Simulation summary

Formula & Symmetry & System & Theory & Remark & Result & expt. \\
\hline
Cs2ZnS2 & Ibam & - & GGA-PBEsol & - & theoretical E_gap 2.86 eV & - \\
MnNNb & I4̄m2 & - & MACE-MPA-0 (machine-learned potential) & without LO-TO splitting & highest optical phonon frequency at Γ 634 cm⁻¹ & - \\
C₂HfW & R3̄m & - & r²SCAN & - & lattice parameter a 3.165 Å; cell parameter along the c axis 15.55 Å; density 14.26 g/cm³; average nearest-neighbor distance 2.223 Å; minimum first-shell coordination distance d_min of W 2.205 Å; largest W–ligand distance in the first coordination shell 2.205 Å & - \\
Mn₄Ni₅Pt & P4/mmm & - & PET-OMat-S (machine-learned potential) & - & C11 182.9 GPa; C12 193.8 GPa; C13 168.2 GPa; C33 193.9 GPa; C44 100.1 GPa & - \\
Ba3SmCrTe6 & R-3c & - & GGA-PBE & - & E_form -1.59 eV per atom & - \\
ordered Sc₀.₅In₀.₅N & P4/mmm & - & GGA-PBEsol & - & theoretical E_gap 0.60 eV & - \\
GeSc₂Te₄ & - & nanosheet, +2.4% uniaxial strain along the shortest lattice vector, other dimensions fixed & GGA-PBEsol & - & average nearest-neighbor distance 2.864 Å; distance between the outermost atomic planes 10.16 Å; minimum first-shell coordination distance d_min of Te 2.813 Å; largest Te–ligand distance in the first coordination shell 3.056 Å & - \\
Mg3Hg3S4Se2 & Cm & - & SevenNet-l3i5 (machine-learned potential) & without LO-TO splitting & highest optical phonon frequency at Γ 347 cm⁻¹ & - \\
fcc chromium dihydride & - & - & SevenNet-0 (machine-learned potential) & not the ground state & cell volume per atom 5.8 Å³ per atom & - \\
GaO₃Sc & P6₃/mmc & biaxially strained by +2.4% in the (112̄0) plane & DFT-LDA & - & cell volume per atom 11.0 Å³ per atom & - \\
HfSnO4 & Cmmm & +1% biaxial strain in the (001) plane, other dimensions held & r²SCAN & - & theoretical E_gap 2.88 eV & - \\
BiLa₂O₆Ru & R3 & - & vdW-DF-C09 & doubtful: it relaxed to a cell whose proportions differ from the given one's by over 8% & net magnetization 0.10 Bohr magnetons per atom & - \\
GePdPt₃Si₃ & Pm & biaxially strained by +1.5% in the (100) plane & GGA-PBEsol & - & mean density of states in a window of roughly ±0.2 eV centred on E_F 0.266 states/eV per atom; strain energy per atom 5.497 meV atom⁻¹; average in-plane stress (tensile positive) 3.874 GPa & - \\
NiSi2 & Fm-3m & -2% biaxial strain in the (111) plane & SevenNet-l3i5 (machine-learned potential) & - & lowest optical phonon frequency at Γ (imaginary shown as negative) 265.2 cm⁻¹ & - \\
indium monotelluride (InTe) & - & nanosheet, lattice fixed to that of InSe & HSE06@PBE & - & theoretical E_g (direct) 2.527 eV & - \\
ordered Sn₀.₁Si₀.₄Ge₀.₅ & Cm & under uniaxial strain of +0.8% in the [001] direction & GGA-PBEsol & - & strain energy per atom 0.630 meV atom⁻¹; uniaxial normal stress (compression negative) 1.156 GPa & - \\
TiTa2NbC4 & C2/m & -1% uniaxial strain along [100] & GGA-PBEsol & - & mean density of states in a window of roughly ±0.2 eV centred on E_F 0.322 states/eV per atom; strain energy per atom 1.731 meV atom⁻¹; uniaxial normal stress (compression negative) -4.877 GPa & - \\
InSbNi2O6 & R3 & - & HSEsol & - & theoretical E_gap 2.49 eV & - \\
ordered Si₁.₅Ge₀.₅C & P3m1 & - & r²SCAN & - & E_form 0.08 eV per atom & - \\
SrCaO2 & R-3m & - & r²SCAN & - & orientationally averaged effective hole mass (harmonic average) 0.888 mₑ & - \\
Ga₂InN₃ & C222₁ & - & PET-OMat-S (machine-learned potential) & - & E_form -0.30 eV per atom & - \\
ordered Ru₂Ge₀.₅Si₀.₅ & P6̄m2 & - & GGA-PBEsol & - & E_form -0.05 eV per atom & - \\
FeSe & Cmme & - & DFT-LDA & - & net magnetization 0.00 Bohr magnetons per atom & - \\
CSi₃ & P3m1 & under uniaxial strain of +0.5% in the [0001] direction & GFN1-xTB (tight binding) & - & lowest optical phonon frequency at Γ (imaginary shown as negative) 128.9 cm⁻¹ & - \\
CdO₄WZn & Pmc2₁ & - & GGA-PBEsol & - & cell volume per atom 11.6 Å³ per atom & - \\
GeIrRuSi & P4mm & biaxially strained by +1% in the (001) plane & GGA-PBEsol & - & theoretical E_gap 0.00 eV & - \\
WMoSe4 & P-6m2 & +3% biaxial strain in the (0001) plane & DFT-LDA & without LO-TO splitting & highest optical phonon frequency at Γ 345 cm⁻¹ & - \\
SnGe3S4 & Pm & - & rSCAN & - & theoretical E_gap 1.11 eV & Ge0.75Sn0.25S (Pnma): band gap = 1.4 eV (nanostructure, diffuse reflectance) \\
Al₃BP₄ & P4̄3m & - & DFT-LDA & - & polycrystalline shear modulus in the Voigt-Reuss-Hill approximation 59.77 GPa; Hill-averaged Young's modulus 150.5 GPa; C11 160.7 GPa; C12 75.58 GPa; C44 75.04 GPa & - \\
HfO₆Sr₂Ti & Amm2 & biaxially strained by -0.8% in the (010) plane & SevenNet-0 (machine-learned potential) & - & cell volume per atom 13.3 Å³ per atom & - \\
ordered MoS₁.₅Te₀.₅ & P3̄m1 & ordering with P3m1 symmetry, 5% of pairs unlike & WC & doubtful: it includes the strain energy of another functional's geometry & energy relative to the P3m1 ordering with 14% unlike pairs 5.053 meV atom⁻¹ & - \\
GaGe₂Si & P1 & ordering with P1 symmetry, 62% of pairs unlike & MS2 & doubtful: it includes the strain energy of another functional's geometry & E_form 0.24 eV per atom & - \\